{"compound": "Ga2AlBAs4", "space_group": "Pm", "system": "at 6 GPa", "method": "DFT-PBE", "atomic volume [Å³/atom]": 19.7}
{"compound": "monoclinic SiGe", "space_group": "No. 15", "system": "at 0.5 GPa", "method": "MACE-MPA-0 (machine-learned potential)", "atomic volume [Å³/atom]": 21.6}
{"compound": "rhombohedral RhCo", "space_group": "No. 166", "system": "+1% uniaxial strain along [1-100]", "method": "CHGNet 0.3.0 (machine-learned potential)", "atomic volume [Å³/atom]": 12.7}
{"compound": "hexagonal Ga2TeSe", "space_group": "No. 186", "system": "+1.5% biaxial strain in the (0001) plane", "method": "r²SCAN+rVV10", "atomic volume [Å³/atom]": 28.1}
{"compound": "rhombohedral Sr6Gd2W3O18", "space_group": "No. 166", "method": "PBE+U", "atomic volume [Å³/atom]": 14.8}
{"compound": "tetragonal ScGaN2", "space_group": "No. 123", "system": "-1.6% uniaxial strain along [100]", "method": "DFT-r2SCAN", "atomic volume [Å³/atom]": 10.5}
{"compound": "monoclinic GeSi2", "space_group": "No. 8", "system": "at 2 GPa", "method": "DFT-PBE", "atomic volume [Å³/atom]": 21.0}
{"compound": "rhombohedral InGaAl2Se6", "space_group": "No. 146", "system": "+2.4% biaxial strain in the (0001) plane", "method": "DFT-PBE", "atomic volume [Å³/atom]": 23.4}
{"compound": "rhombohedral Ta2Si3C3Sn2", "space_group": "No. 160", "method": "DFT (LDA)", "atomic volume [Å³/atom]": 14.8}
{"compound": "c-boron nitride", "method": "vdW-DF-cx", "atomic volume [Å³/atom]": 6.0, "expt.": "volume 5.91 Å³/atom (diffraction)"}
{"compound": "greenockite (cadmium(II) sulfide)", "method": "MACE-MPA-0+D3(BJ) (machine-learned potential)", "atomic volume [Å³/atom]": 25.3, "expt.": "volume 25.12 Å³/atom (diffraction)"}
{"compound": "rhombohedral MgAl2ZrO6", "space_group": "No. 155", "method": "DFT (LDA)", "atomic volume [Å³/atom]": 9.1}